Simulation summary

A hydrogen interstitial in Al4Ga3SbAs4P2 in Imm2, orthorhombic was studied in r2SCAN, against HSE06's band edges, where its defect's donor level, below the conduction-band bottom equals 1.07 eV, its defect's acceptor level, above the valence-band top equals 0.07 eV, its defect's deepest level, from the nearer band edge equals 0.07 eV and its formation energy of interstitial H⁺ at the valence-band top, from H2 gas equals 1.84 eV.

Within r2SCAN, a neutral vacant nitrogen site in Zr3HfMg2Li4N8 in R-3m, rhombohedral (N-rich regime) is found to have a formation energy of 4.1 eV.

Within r2SCAN+rVV10, InBrCl2 in Fddd, orthorhombic is found to have an electrons' distance to the next band at their edge of 0.40 eV, a holes' least distance to the next band, among the states near their edge of 0.02 eV, a hole mass in the lightest direction of 0.59 mₑ, a hole mass in the heaviest direction of 6.69 mₑ, a distance from the holes' edge to the other spin's of 0.00 eV and a holes' distance to the next band at their edge of 0.14 eV.

Within r2SCAN, titanium aluminide in C2/m, monoclinic is found to have a formation energy of -0.4 eV per atom. Experimentally, TiAl (δ) has a formation enthalpy of -73.9 kJ/mol, or -0.383 eV/atom.

Zr24O7N20 in P-31m, trigonal was studied in r2SCAN, where its energy above competing phases equals 84 meV/atom and its states at Fermi level equals 0.31 per eV per atom.

Within r2SCAN+U, ZnFe2Se4O16 in P-1, triclinic is found to have a calculated least direct gap of 2.73 eV.

VNi7La16O24F16 in P-1, triclinic (gap: own, wavelength: 589, thickness: 500) was studied in r2SCAN+U with independent particles and r2SCAN+U's gap, where its spread of the onset of absorption between polarisations equals 0.35 eV, its absorption coefficient at 589 nm equals 0.03 per μm, its limiting solar efficiency of a film 500 nm thick equals 3.4 % and its electronic permittivity by independent particles equals 4.07.

Within PBEsol, Ta4C3N in Pm-3m is found to have a magnetic moment of 0.0 μB per atom.

GaSr3N3 in P21/c, monoclinic was studied in r2SCAN+rVV10, where its formation energy equals -0.8 eV per atom.

In5As3P2 in Cmc21, orthorhombic was studied in HSE06, where its calculated band gap equals 0.8 eV. Measurements on In5As3P2 (alloy, F-43m) find a band gap of 0.79 eV (film, 77 K, photoluminescence).

Within r2SCAN+U, TaSn8Ti3O16 in C222, orthorhombic is found to have a calculated least direct gap of 0.91 eV.

Within HSE06, strontium oxide in P63/mmc, hexagonal is found to have a formation energy of -2.7 eV per atom. Experiment gives SrO (Fm-3m) a formation enthalpy of -141.1 kcal/mol (298 K).

KHf3N4 in R-3m was studied in r2SCAN+rVV10, where its bulk modulus equals 170 GPa.

Within the study of a defect (r2SCAN+rVV10, along one configuration coordinate), S on Cl's site in Si2AsPCl2 in P21 (remark: relaxed again to a c axis 10% shorter than its try's) is found to have a width of the defect's emission band at half its height, at 300 K of 0.31 eV and a defect's Huang-Rhys factor of 5.4.

Within r2SCAN, CsCa3BiTi3Ta2O16 in P-1 is found to have a density of 5.93 g/cm³, an energy above competing phases of 14 meV/atom and a cohesive energy of 6.35 eV/atom.

Within r2SCAN, BaGeP2 in P41212, tetragonal is found to have a volume of 26 Å³ per atom.

The (100) surface of BaPtAu2Ga4 in P4/mmm was studied in PBEsol, where its surface energy equals 0.9 J/m².

Within r2SCAN+rVV10, Nb2SrSe4 in Pbcm, orthorhombic is found to have a calculated band gap of 0.7 eV.

Within HSE06, vanadium(III) sulfide in P21/m, monoclinic is found to have a calculated band gap of 1.1 eV.

Within r2SCAN, W2Zr5Y4C8 in P2/m, monoclinic is found to have a volume of 16 Å³ per atom.

Within r2SCAN+rVV10, Li2In4GaAlSb4Te4 in P-42m is found to have a calculated band gap of 0.8 eV.

W2SeS3 in P63/mmc, hexagonal was studied in r2SCAN+rVV10, where its calculated band gap equals 1.1 eV.

Within r2SCAN+rVV10, Al3YTe6 in P-31c, trigonal is found to have a shear modulus of 8 GPa and a Young's modulus of 20 GPa.

ScPtP in P-62m was studied in r2SCAN, where its volume equals 16 Å³ per atom.

HZO in P2/c, monoclinic was studied in r2SCAN, where its formation energy equals -3.7 eV per atom.

MnCo5Ga6 in Immm was studied in r2SCAN, where its volume equals 12 Å³ per atom.

AlCu2S3 in Cc, monoclinic was studied in r2SCAN, where its magnetic moment equals 0.0 μB per atom.

The (10-11) surface of Mn13Ge2I24 in P-3 was studied in r2SCAN+U+rVV10, where its surface energy equals 0.2 J/m².

Within r2SCAN, NbTiC in P3m1, trigonal is found to have a volume of 14 Å³ per atom.

Within r2SCAN+rVV10, Cs20Na2Cu8TiNb8MoTe40 in C2 is found to have a magnetic moment of 0.0 μB per atom.

chalcopyrite copper indium telluride was studied in HSE06, where its calculated least direct gap equals 0.97 eV and its calculated band gap with spin-orbit coupling equals 0.72 eV. In experiments on it, the band gap is 0.95 eV (chalcopyrite, 298 K) and the band gap is 1.0 eV.

Within r2SCAN, IrS2 in P-1 is found to have a volume of 19 Å³ per atom. Measurements on IrS2 (Pnma) find a volume of 16.54 Å³/atom (diffraction).